DFT results

BeMnO2 (I-42d), temperature: 300
functional: r²SCAN+U
remark: without scattering by spins
lattice thermal conductivity along the most conductive direction at 300 K (BTE, r2SCAN+U): 24.50 W/(m K)
directionally averaged isotopically pure lattice thermal conductivity κ_lat at 300 K from the Boltzmann transport equation with r²SCAN+U: 22.91 W/(m K)
a-axis lattice thermal conductivity κ_lat at 300 K (r2SCAN+U, phonon BTE): 24.50 W/(m K)
κ_lat,b (300 K, BTE, r²SCAN+U): 24.50 W/(m K)
κL along c at 300 K (r2SCAN+U, phonon BTE): 19.70 W/(m K)

trigonal CuGe3Si (P-3m1), gap: HSE06, wavelength: 365, period: 100, width: 27, height: 150
functional: r²SCAN, with independent particles
thin-film refractive index (n) at λ = 365 nm: 3.85
365 nm k value of the film: 2.32

hexagonal Tc3N (P-6m2)
functional: r2SCAN
bulk modulus: 356 GPa

monoclinic Ga4Ge3O12 (C2/m)
functional: r2SCAN
bulk modulus: 198 GPa

hexagonal Mo2Ga2C (P6_3/mmc)
functional: phonons alone in r²SCAN, at 300 K
electron MFP at 300 K (r²SCAN, incl. SOC correction if any): 6.5 nm
phonon contribution to the electrical resistivity at 300 K: 27.55 uOhm cm
experiment: resistivity 52.5 μΩ cm (polycrystal, 295 K)

Fe3Co2NiSi2 (P42/mcm)
functional: r2SCAN
largest local moment: 2.98 μ_B
magnetization: 1.49 T
modulus of the electron spin polarization P(EF): 14 %
lowest energy among non-FM spin configurations, referenced to FM: 107 meV per magnetic atom

Zn2BiSb3 (P21/c)
functional: r2SCAN
shear modulus G: 22 GPa
Young's modulus of elasticity: 55 GPa

orthorhombic LiSi2BN4 (Pmn2_1)
functional: r2SCAN
mean atomic volume: 8 A^3/atom

tetragonal Li3NbO4 (I-42m)
functional: r²SCAN+U
enthalpy of formation: -2.7 eV atom⁻¹

orthorhombic Ca4GaSe3 (Cmcm)
functional: r2SCAN
shear modulus G: 33 GPa
Young's modulus of elasticity: 81 GPa

orthorhombic Cu2TiO3 (Pmmn)
functional: r²SCAN+U+rVV10
remark: without LO-TO splitting
highest-frequency Γ mode without LO–TO splitting: 687 cm^-1

zinc-blende BeS (F-43m)
functional: r²SCAN+rVV10
bulk modulus: 99 GPa
experiment: bulk modulus 105 GPa

LiBe2AlS4 (I-42m)
functional: r2SCAN
mean atomic volume: 17 A^3/atom

trigonal Tm2CdO2Cl4 (P-3m1)
functional: Boltzmann equation in r²SCAN+D4
Wigner coherence term as a fraction of the total lattice thermal conductivity at 300 K (r2SCAN, Boltzmann transport): 2.00 %
isotropic average of the lattice thermal conductivity tensor at 300 K (Boltzmann transport, r2SCAN meta-GGA): 7.18 W/(m K)
average frequency-normalised phonon broadening at 300 K from r2SCAN including dispersion interactions: 2.1 %
κ_lat along the lowest-conductivity axis (T = 300 K, BTE, r²SCAN): 0.46 W/(m K)
r2SCAN+rVV10 anisotropy ratio (max/min) of the lattice thermal conductivity at 300 K: 23.2

orthorhombic Cd2GaAsS2 (Pmn2_1)
functional: r²SCAN+rVV10
bulk modulus: 66 GPa

calcium ferrite-type NaScTiO4
functional: r2SCAN
calculated Kane energy at the minimum direct band gap: 0.00 eV